Simulation summary

1. AuCuSn2 (Imm2), (010) surface, 10.5 Å film: DFT-PBE surface energy per unit area 0.92 J/m²
2. InAlPAs (P3m1), Si substituting for Al (site 1 of 3), 1 in 9: DFT (r2SCAN) cell parameter a 4.092 Å, lattice constant c 20.12 Å, average nearest-neighbor distance at the 4-coordinate dopant site 2.413 Å, change in cell volume per atom 0.217 %
3. gallium phosphide (GaP) (R3m, no. 160), with +1.6% equibiaxial strain applied parallel to (111): DFT (LDA) calculated largest energy gap near the Fermi level 0.860 eV, calculated occupied-unoccupied gap 0.860 eV [experimental value: unstrained GaP (phase not stated): band gap 2.26 eV (indirect, approximate)]
4. ordered Sc0.75In0.25N (I4/mmm, no. 139), Al_{In} defect, substituted fraction x = 1/4: DFT (LDA) (remark: doubtful: it includes the strain energy of another functional's geometry) substitutional energy -2.81 eV
5. ordered PbS0.5Se0.5(100) surface (Pmn21, no. 31), 8.6 Å thick: DFT (LDA) electron affinity (EA) 3.85 eV
6. C (Fd-3m), (111) surface, 6.2 Å film, hydrogen-capped: DFT-PBE calculated smallest direct gap 2.891 eV [experimental value: bulk C (diamond, Fd-3m): smallest direct gap 7.3 eV (Γ25'v to Γ15c)]
7. TiSnS4 (P2/m, no. 10), Bi_{Ti} defect, substituted fraction x = 1/4: optB88-vdW (remark: doubtful: it includes the strain energy of another functional's geometry) substitutional energy 4.11 eV
8. ordered Hf0.5Zr0.5N (P4/mmm, no. 123): DFT (LDA) DOS within ~0.2 eV of EF 0.302 states/eV per atom, Fermi-surface average of vF 10.46 10⁵ m/s
9. aluminum nitride (AlN) (Fm-3m, no. 225): HSEsol calculated smallest direct gap 7.225 eV [experimental value: AlN (F-43m): smallest direct gap 5.93 eV (film, spectroscopic ellipsometry)]
10. In2Al2P3As (Pmm2): r2SCAN+rVV10 calculated largest energy gap near the Fermi level 1.663 eV, calculated occupied-unoccupied gap 1.663 eV
11. rock-salt tantalum carbide(001) surface (Fm-3m, no. 225), 9.0 Å thick: PET-OMat-S (machine-learned potential) surface energy per unit area 1.18 J/m² [experimental value: TaC (phase not stated): mean surface energy 1.29 J/m² (1373 K)]
12. ordered ZrSi0.5Ge0.5(010) surface (P21/m, no. 11), 5.8 Å thick: DFT (LDA) DOS within ~0.2 eV of EF 0.427 states/eV per atom
13. BiSbSe2Te (R3m, no. 160), 2D sheet, 1-layer: PBE+D3 ionization potential (IP) 5.58 eV
14. NaCl-type lithium hydride(001) surface, 22.1 Å thick: rSCAN calculated smallest direct gap 3.136 eV
15. hafnium silicate (HfSiO4) (I41/amd, no. 141), (110) slab, 7.0 Å thick: DFT-PBE (remark: doubtful: it includes the strain energy of another functional's geometry) surface energy per unit area 1.18 J/m²
16. ordered ZnS0.5Se0.5 (P-4m2, no. 115), Cu_{i}^0 defect, relative to the pure elements, supercell of 32 atoms: revPBE (remark: doubtful: it includes the strain energy of another functional's geometry) ΔEf 3.20 eV
17. ordered Sn0.25Si0.75(010) surface (Fmm2, no. 42), slab thickness 14.4 Å, H-passivated: DFT-PBEsol ionization potential (IP) 4.36 eV
18. diamond-cubic Ge (Fd-3m), (111) surface, 13.3 Å film, hydrogen-capped: DFT-PBEsol ionization potential (IP) 4.40 eV
19. RhO2 (P42/mnm), (110) surface, 12.7 Å film: r2SCAN+rVV10 (remark: doubtful: it includes the strain energy of another functional's geometry) surface energy per unit area 1.74 J/m²
20. ordered W0.8Mo0.2(0001) surface (R-3m, no. 166), 18.2 Å thick: DFT-PBEsol DOS within ~0.2 eV of EF 0.478 states/eV per atom
21. Fe6Co4NiPt (C2/m, no. 12): DFT (r2SCAN) DOS within ~0.4 eV of EF 0.659 states/eV per atom, spin polarization near the Fermi level -62.86 %, highest spin magnetic moment among all atomic sites 2.975 μ_B
22. CoTa2O6 (P42/mnm): DFT-PBEsol calculated band gap Eg 0.17 eV [experimental value: optical gap 3.22 eV (taking the gap as direct, at an unstated temperature, by diffuse reflectance, on a powder)]
23. hexagonal La2O3 (P-3m1), (0001) surface, 6.0 Å film: HSE06@PBE calculated band gap Eg 5.41 eV [experimental value: bulk La2O3 (P-3m1): band gap 5.4 eV]
24. MnFe2Ni3(001) surface (P2/m, no. 10), 6.1 Å thick: DFT-PBEsol ⟨dNN⟩ 2.440 Å, film thickness (nucleus to nucleus) 4.160 Å, shortest interatomic distance d_min 2.418 Å